Computed values

ThGe (space group Fm-3m), (100) surface
functional: r2SCAN+rVV10
surface energy: 1.11 J/m2

YAsO3 (space group P21/c, No. 14)
functional: HSE
calculated least direct gap: 3.94 eV

CsAu(IO3)4 (space group I-4)
functional: HSE
calculated least direct gap: 3.39 eV
measured: CsAu(IO3)4 (C2): band gap 2.6 eV

AlCdCl4 (space group P-1, No. 2)
functional: HSE06+D3
calculated least direct gap: 4.11 eV
density: 2.91 g/cm³
energy above competing phases: 27 meV/atom

NaSrMgAg (space group P4/nmm)
functional: GGA-PBEsol
formation energy: -0.16 eV/atom

ZrGe2N4 (space group R-3m, No. 166)
functional: r2SCAN+rVV10
volume: 12.0 Å³/atom

⅔ CF3 + ⅓ As on Ge(111) at +0.5% strain
functional: GGA-PBEsol
grafting energy: 0.478 eV per site

Ru2DySi2 (space group I4/mmm, No. 139)
functional: r²SCAN
density: 8.49 g/cm³
energy above competing phases: -172 meV/atom
states at Fermi level: 0.42 per eV per atom

Rh3Ga3Ge4 (space group I-42m)
functional: r²SCAN
volume: 16.3 Å³/atom

Ga2CuTi (space group P4/mmm, No. 123)
functional: GGA-PBE
volume: 14.7 Å³/atom

CoCuGa3 (space group P-3m1), (11-20) surface
functional: RPBE
adsorption energy of CO by RPBE: -1.56 eV

InHfB (space group P-3m1, No. 164)
functional: r²SCAN
density: 10.32 g/cm³
cohesive energy: 5.56 eV/atom
states at Fermi level: 0.469 per eV per atom

Ir8Co15B6 (space group Fm-3m, No. 225)
functional: r²SCAN
density: 12.95 g/cm³
energy above competing phases: 54 meV/atom
cohesive energy: 5.76 eV/atom
states at Fermi level: 0.69 per eV per atom

Y5Sn3 (space group P63/mcm), no spin
functional: r²SCAN
formation energy: -0.87 eV/atom
measured: Y5Sn3 (P63/mcm): formation enthalpy -582.4 kJ/mol, or -0.7545 eV/atom (calorimetry)

RhTi2Mg (space group P4/nmm, No. 129)
functional: r²SCAN
magnetic moment: 0.00 μB/atom

PbFCl-type LaOCl
functional: r²SCAN
formation energy: -3.51 eV/atom
measured: formation enthalpy -1018.8 kJ/mol (tetragonal, 298 K)

CdPd2Y5 (space group I4/mcm, No. 140)
functional: r²SCAN
magnetic moment: 0.09 μB/atom

HfSeS(1 0 0) (space group F-43m, No. 216)
functional: r2SCAN+rVV10
surface energy: 0.68 J/m2

Ag2SiSe3 (space group Cmc21, No. 36)
functional: HSE
calculated band gap: 1.48 eV

cubic PbF2
functional: r²SCAN
bulk modulus: 77 GPa
measured: bulk modulus 60.17 GPa (fluorite, 298 K, adiabatic, from single-crystal elastic constants, resonance)

Ta2La3N6 (space group I4/mmm, No. 139)
functional: r²SCAN
formation energy: -1.64 eV/atom

ZnCdSe2-on-GaInAs2 stack (GaInAs2 strain +0%, cation-first sequence)
functional: VASP (PBE)
remark: positive if it keeps its carrier in the second material
valence band offset: 0.970 eV
conduction band offset: -0.0428 eV

MoSi2 (space group Fddd, No. 70)
functional: r²SCAN
formation energy: -0.38 eV/atom
measured: MoSi2 (I4/mmm): formation enthalpy -132 kJ/mol (298 K, Knudsen effusion)

WAg2S4 (space group I-42m, No. 121)
functional: r2SCAN+rVV10
density: 5.23 g/cm³
energy above competing phases: 106 meV/atom
cohesive energy: 4.19 eV/atom

UTl3KO5 (space group P21/m, No. 11)
functional: r²SCAN
formation energy: -1.98 eV/atom

double perovskite BiNaCs2Cl6
functional: vdW-DF3-opt2
volume: 31.3 Å³/atom
measured: volume 31.87 Å³/atom (298 K, diffraction)

La3Ni4Ge2Si2 (space group I4/mmm)
functional: r2SCAN+rVV10
magnetic moment: 0.00 μB/atom

L12 Al3Zr (space group Pm-3m, No. 221)
functional: r²SCAN
volume: 17.0 Å³/atom
measured: Al3Zr (I4/mmm): volume 17.34 Å³/atom (diffraction)

TaOBr2 (space group C2/m, No. 12)
functional: HSE06+D3
magnetic moment: 0.00 μB/atom

beryllium-doped GaAs with a dopant concentration of 10^15.5 cm⁻³, grown at 600 °C and anion share 0.5
functional: our DFT code (r2SCAN)
log10 of the holes per cm³: 15.50
supersaturation: -1.44 eV

SrBa3O4 (space group Pm-3m, No. 221)
functional: the study of doping limits (r2SCAN, against HSE06's band edges)
n-type doping limit below the conduction-band bottom: 0.41 eV

Ta2CS (space group P63/mmc, No. 194)
functional: r2SCAN+rVV10
calculated band gap: 0.00 eV